Simulation summary

HSE06 hybrid DFT predicts that Ta5C3As2 (R-3m) (lattice parameters set to Ta5C3P2 values) has a theoretical E_g of 0.0 eV. HSE06 hybrid DFT predicts that Mg2CrTaN4 (P2/m) has a theoretical E_g of 1.6 eV. HSE06 hybrid DFT gives HfZrTi6Ge4 (Amm2) a theoretical E_g of 0.0 eV. r2SCAN meta-GGA gives Cr7S8 (C2/m) (lattice parameters set to Cr7Se8 values) a theoretical E_g of 0.0 eV. HSE06+D3(BJ) gives C8H9NSe (P-1) (at 1.5 gigapascals) a theoretical E_g of 2.8 eV. HSE06+D3 predicts that In6TeSe2S3 (P3m1) (-2% uniaxial strain parallel to [11-20]) has a theoretical E_g of 0.6 eV. HSE12 gives PtGeTe (Pca21) a theoretical E_g of 0.5 eV. rev-vdW-DF2 predicts that Bi6Se4S2Te3 (C2/m) has a theoretical E_g of 0.7 eV. MS-PBEl predicts that Sc2PdCu (P4/mmm) has a theoretical E_g of 0.0 eV. HSE06 hybrid DFT gives Hg3S2Se (P63mc) (at 2 GPa) a theoretical E_g of 0.2 eV. DFT-LDA gives In3Ga4AlP8 (Pm) (+2.25% shear, axes [100] and [010]) a theoretical E_g of 0.9 eV. DD-r2SCANH predicts that C6H4ClNO (P21) (-1% isotropic strain within the (100) plane) has a theoretical E_g of 3.3 eV. HSE06 hybrid DFT gives Cd2Nb2O7 (cadmium pyroniobate) (C2/m) (lattice parameters set to Mg2Nb2O7 values) a theoretical E_g of 4.7 eV. DFT (PBEsol) gives SnCd3SSe3 (I4mm) a theoretical E_g of 0.0 eV. HSE06 hybrid DFT gives Nb3GaN (Cmcm) (+1.6% biaxial strain parallel to (001), zero out-of-plane strain) a theoretical E_g of 0.0 eV. GW (G₀W₀@PBEsol) gives cubic potassium hexachlorotellurate (Fm-3m) (lattice parameters set to Rb2TeCl6 values) a theoretical E_g of 4.1 eV. DFT (PBEsol) predicts that YbCo2Ga2 (I4/mmm) (-1% isotropic strain within the (001) plane) has a theoretical E_g of 0.0 eV. HSE06 hybrid DFT predicts that CsCdBiBr6 (P-31c) has a theoretical E_g of 4.4 eV. DFT (PBEsol) predicts that α-yttrium dicarbide (-2% uniaxial strain parallel to [110]) has a theoretical E_g of 0.0 eV. Measurements on unstrained YC2 (I4/mmm) find a band gap of 0 eV (a metal, no gap). MN15-L gives FeAgO4 (I-4) (+1.6% isotropic strain within the (100) plane) a theoretical E_g of 0.0 eV. r2SCAN+D3(BJ) predicts that C2H4Sb4 (Cc) has a theoretical E_g of 1.1 eV. HSE06 hybrid DFT predicts that Ca2MnMoO6 (I4/m) (remark: doubtful) has a theoretical E_g of 0.0 eV. OFR2 predicts that YNiMn (Pmma) has a theoretical E_g of 0.0 eV. OFR2 gives W2MoSiC4 (P3m1) (P3m1 ordered phase, 10% dissimilar pairs) a theoretical E_g of 0.0 eV.